Within r²SCAN, rhombohedral perovskite potassium metaniobate is found to have a mean electronic relative permittivity of 4.877, a long-wavelength refractive index (mean over directions) of 2.208 and a birefringence (extraordinary less ordinary index) of -0.098. Experimentally, KNbO3 (Amm2) has an electronic permittivity of 4.5 (single crystal, at 1060 nm, square of refractive index at 1.06 um), a refractive index of 2.33 (at 633 nm) and a size of the birefringence of 0.1478 (single crystal).

Within GGA-PBEsol, NaAlSnSe4 [I-4] is found to have a mean electronic relative permittivity of 5.951, a long-wavelength refractive index (mean over directions) of 2.439 and a birefringence (extraordinary less ordinary index) of -0.016.

Within GGA-PBEsol, Sr2Lu2Cu2Se3S3 [Cm] (remark: doubtful) is found to have a mean electronic relative permittivity of 7.503 and a long-wavelength refractive index (mean over directions) of 2.739.

Within GGA-PBEsol, La2STeH2 [P-3m1] is found to have a mean electronic relative permittivity of 9.046, a long-wavelength refractive index (mean over directions) of 3.008 and a birefringence (extraordinary less ordinary index) of -0.022.

LaYO2Te [I4mm] was studied in r²SCAN, where its mean electronic relative permittivity equals 6.298, its long-wavelength refractive index (mean over directions) equals 2.510 and its birefringence (extraordinary less ordinary index) equals -0.242.

B2PAs [I-42d] (-3% axial strain in the [110] direction) was studied in r²SCAN (remark: doubtful), where its mean electronic relative permittivity equals 9.118 and its long-wavelength refractive index (mean over directions) equals 3.020.

Within AK13, Ruddlesden–Popper K2SrTa2O7 (P = 12 GPa) is found to have a mean electronic relative permittivity of 3.781, a long-wavelength refractive index (mean over directions) of 1.944 and a birefringence (extraordinary less ordinary index) of -0.094.

AuSnAs [R3m] was studied in r²SCAN (remark: doubtful), where its mean electronic relative permittivity equals 11.12 and its long-wavelength refractive index (mean over directions) equals 3.334.

Within GGA-PBEsol, Cs2OsO2Br4 [C2/m] is found to have a mean electronic relative permittivity of 3.245 and a long-wavelength refractive index (mean over directions) of 1.801.

Within GGA-PBEsol, Be3CdSe2Te2 [Fmm2] is found to have a mean electronic relative permittivity of 7.404 and a long-wavelength refractive index (mean over directions) of 2.721.

Be2Cd2STe3 [Pmm2] was studied in GGA-PBEsol (remark: doubtful), where its mean electronic relative permittivity equals 7.955, its mean lattice thermal conductivity at 300 K equals 3.363 W/(m K), its mean lattice thermal conductivity at 300 K with a single isotope of each element equals 3.452 W/(m K) and its long-wavelength refractive index (mean over directions) equals 2.820.

TlInBr3 [R3] was studied in r²SCAN, where its mean electronic relative permittivity equals 4.580 and its long-wavelength refractive index (mean over directions) equals 2.140.

zinc blende cadmium(II) telluride (+1.5% axial strain in the [110] direction) was studied in r²SCAN (remark: doubtful), where its mean electronic relative permittivity equals 7.546, its mean lattice thermal conductivity at 300 K equals 6.285 W/(m K), its mean lattice thermal conductivity at 300 K with a single isotope of each element equals 6.412 W/(m K) and its long-wavelength refractive index (mean over directions) equals 2.747. Measurements on unstrained CdTe (F-43m) find an electronic permittivity of 7.13 and a refractive index of 2.74 (at 1550 nm). Measurements on unstrained CdTe (cubic, F-43m) find a thermal conductivity of 6.3 W/(m K) (300 K).

SrCaBi2O6 [R3] (ε_biax = -2.25% in the (10-10) plane) was studied in HLE16, where its mean electronic relative permittivity equals 4.250 and its long-wavelength refractive index (mean over directions) equals 2.062.

Within r²SCAN, Li2SrSnTeSe3 [Cm] is found to have a mean electronic relative permittivity of 5.739 and a long-wavelength refractive index (mean over directions) of 2.396.

Within EV93, HgZn3Se4 [P-43m] (remark: doubtful) is found to have a mean electronic relative permittivity of 7.304 and a long-wavelength refractive index (mean over directions) of 2.703.

MgSiF6 [Fm-3m] was studied in N12, where its mean electronic relative permittivity equals 1.779, its long-wavelength refractive index (mean over directions) equals 1.334 and its birefringence (extraordinary less ordinary index) equals 0.000.

InHBr [Immm] was studied in LDA, where its mean electronic relative permittivity equals 5.519 and its long-wavelength refractive index (mean over directions) equals 2.349.

Within GGA-PBEsol, Na2CdI4 [I-42m] (remark: doubtful: it relaxed to a cell whose proportions differ from the given one's by over 8%) is found to have a mean electronic relative permittivity of 3.079, a long-wavelength refractive index (mean over directions) of 1.755 and a birefringence (extraordinary less ordinary index) of -0.030.

Within GGA-PBEsol, spinel zinc gallium oxide [Fd-3m] is found to have a mean electronic relative permittivity of 4.249, a long-wavelength refractive index (mean over directions) of 2.061 and a birefringence (extraordinary less ordinary index) of 0.000. As measured, it has an electronic permittivity of 3.78 (single crystal, infrared ellipsometry) and a refractive index of 2.074 (spinel, single crystal, at 300 nm, ellipsometry).

RbHgBiF6 [P312] was studied in r2SCAN+D3(BJ), where its mean electronic relative permittivity equals 2.367, its long-wavelength refractive index (mean over directions) equals 1.538 and its birefringence (extraordinary less ordinary index) equals -0.163.

HfPbO4 [I41/a] was studied in r²SCAN, where its mean electronic relative permittivity equals 5.913 and its long-wavelength refractive index (mean over directions) equals 2.432.

ScZnRhO4 [Imma] (+1.5% (100) biaxial strain, out-of-plane dimension fixed) was studied in GGA-PBEsol (remark: doubtful), where its mean electronic relative permittivity equals 6.234 and its long-wavelength refractive index (mean over directions) equals 2.497.

Within GGA-PBEsol, MgZnSi2O6 [I222] is found to have a mean electronic relative permittivity of 2.560 and a long-wavelength refractive index (mean over directions) of 1.600.

Within GGA-PBEsol, BeGePAs [I212121] (remark: doubtful) is found to have a mean electronic relative permittivity of 11.87 and a long-wavelength refractive index (mean over directions) of 3.445.

Within r²SCAN, Cs2Ge2TeSeS4 [P1] is found to have a mean electronic relative permittivity of 4.071 and a long-wavelength refractive index (mean over directions) of 2.018.

Within GGA-PBEsol, Li2SnPbBr6 [Pm] is found to have a mean electronic relative permittivity of 4.155 and a long-wavelength refractive index (mean over directions) of 2.038.

Within GGA-PBEsol, Na6OPo2 [P-3m1] (remark: doubtful) is found to have a mean electronic relative permittivity of 6.266 and a long-wavelength refractive index (mean over directions) of 2.503.

Within N12, MgGa2SnN4 [I-42m] is found to have a mean electronic relative permittivity of 6.053 and a long-wavelength refractive index (mean over directions) of 2.460.

La3Tl3Se2STe3 [Cm] was studied in r²SCAN, where its mean electronic relative permittivity equals 7.496 and its long-wavelength refractive index (mean over directions) equals 2.738.

Within GGA-PBEsol, Ta2O5 [Pmmn] is found to have a mean electronic relative permittivity of 5.293 and a long-wavelength refractive index (mean over directions) of 2.301. In experiments on Ta2O5 (phase not stated), the electronic permittivity is 4.84 (from refractive index squared) and the refractive index is 2.27 (at 488 nm).

Within r2SCAN+D3(BJ), AlGaZnO4 [R3m] is found to have a mean electronic relative permittivity of 3.619, a long-wavelength refractive index (mean over directions) of 1.902 and a birefringence (extraordinary less ordinary index) of 0.025.